First-principles data

hexagonal ordered Mo0.5W0.5S2 (P-6m2, hexagonal) was studied in LDA, where its volume equals 17.0 Å3/atom.
monoclinic ordered MoS1.75Se0.25 (Cm, monoclinic) (-0.8% isotropic strain within the (100) plane) was studied in PBE+D3(BJ), where its calculated band gap equals 0.75 eV.
trigonal lanthanum scandium oxide (P3m1, trigonal) was studied in PBEsol, where its C44 equals 72.85 GPa.
Within AM05, hexagonal HfMoN2 (P-6m2, hexagonal) (remark: doubtful: the average over energy may be far from the value at the Fermi level itself, and can even change the other way) is found to have a density of states within about 0.2 eV of the Fermi energy of 0.635 states/eV per atom.
orthorhombic ordered Hf0.5Zr0.25Ti0.25O2 (C222, orthorhombic) was studied in PBE (remark: doubtful), where its orientationally averaged effective hole mass (harmonic average) equals 1.968 m0.
Within PBEsol, a nanosheet of tin(II) sulfate is found to have an ionisation energy of 8.05 eV.
Within r2SCAN+D3(BJ), WMo3S6Se2 (Pmm2) is found to have an effective mass of electrons of 0.56 m0.
Within PBE, Pb2SSe (R-3m) is found to have a volume of 28.4 Å3/atom.
Within PBEsol, monoclinic ZrTa2C3 (C2/m, monoclinic) ((001) biaxial strain, ε∥ = +2.25%, ε⊥ = 0) is found to have a calculated band gap of 0.00 eV.
Within SevenNet-0 (machine-learned potential), tetragonal ordered Ba0.5Sr0.5HfO3 (P4/mmm, tetragonal) is found to have a volume of 14.5 Å3/atom.
antiperovskite Ca3PbO (Pm-3m, cubic) was studied in PBE0, where its calculated Eg (direct) equals 1.040 eV.
Within PET-MAD-S 1.6 (machine-learned potential), pre-perovskite PbTiO3 (I4/m) (+2.25% biaxial strain in the (001) plane) is found to have a strain energy of 4.012 meV per atom and an average in-plane stress (tensile positive) of 1.837 GPa.
cubic diamond (carbon) ([110] axis strained uniaxially by -0.5%) was studied in Tersoff (force field), where its volume equals 5.6 Å3/atom. As measured, unstrained C (Fd-3m) has a volume of 5.67 Å³/atom (293 K, diffraction).
Within PBEsol, tetragonal CaCr2PAs (I4mm, tetragonal) is found to have a density of states within about 0.2 eV of the Fermi energy of 0.909 states/eV per atom, a spin polarization around the Fermi energy of 29.59 % and a maximum spin magnetic moment on a single atom of 1.258 Bohr magnetons.
tetragonal ordered ZrSn0.5Si0.5O4 (I-4m2, tetragonal) (+2% isotropic strain within the (001) plane) was studied in PBE, where its ε⊥ (normal to the (001) plane) equals -1.260 %.
fluorite silicon(IV) oxide was studied in PBE, where its D_calc equals 4.146 g cm⁻³, its mean nearest-neighbour distance equals 1.984 angstrom, its cell parameter a equals 4.583 angstrom and its shortest interatomic distance involving Si equals 1.984 angstrom. In the lab, SiO2 (amorphous, fused quartz fiber) shows a density of 2.2 g/cm³.
rhombohedral K4ZnCSe (R3m, rhombohedral) (-2% isotropic strain within the (0001) plane) was studied in LDA, where its strain energy equals 3.422 meV per atom and its average in-plane stress (tensile positive) equals -1.016 GPa.
A nanosheet of TaWSe4 (uniaxial Δa/a0 = +2.4%, with a the shortest lattice vector) was studied in PBE, where its cell parameter a equals 3.485 angstrom, its unit-cell parameter b equals 5.862 angstrom, its mean nearest-neighbour distance equals 2.568 angstrom, its thickness excluding van der Waals radii equals 3.371 angstrom, its shortest Ta–neighbor distance in the first coordination shell equals 2.599 angstrom and its maximum first-shell Ta–neighbour separation r_max equals 2.608 angstrom.
Within rVV10, monoclinic AsB3 (Cm, monoclinic) (remark: doubtful) is found to have a lattice constant c of 4.236 angstrom.
trigonal ordered Hg0.25Zn0.75S (P3m1, trigonal) (+1.5% isotropic strain within the (0001) plane) was studied in Stillinger-Weber (force field), where its strain energy equals 3.792 meV per atom and its average in-plane stress (tensile positive) equals 1.976 GPa.
Within PBE, Fe2IrNi5 (I4/mmm) (at 16 GPa) (remark: doubtful) is found to have a density of states within about 0.2 eV of the Fermi energy of 0.839 states/eV per atom.
Within PBE, rhombohedral zirconium(IV) carbide (R3m, rhombohedral) is found to have a volume of 16.3 Å3/atom. In the lab, ZrC (Fm-3m) shows a volume of 12.98 Å³/atom (298 K, diffraction).
tetragonal Co2PtPd (P4mm, tetragonal) was studied in SevenNet-l3i5 (machine-learned potential) (remark: without LO-TO splitting), where its highest phonon wavenumber at q = 0 (without LO–TO splitting) equals 268 cm-1.
AgCoO2 (P4/mmm) (at 16 GPa) was studied in PBEsol (remark: not the ground state), where its density of states within about 0.2 eV of the Fermi energy equals 1.163 states/eV per atom, its average electron speed at the Fermi level equals 2.082 10⁵ m/s, its spin polarization around the Fermi energy equals -73.88 % and its maximum spin magnetic moment on a single atom equals 2.528 Bohr magnetons.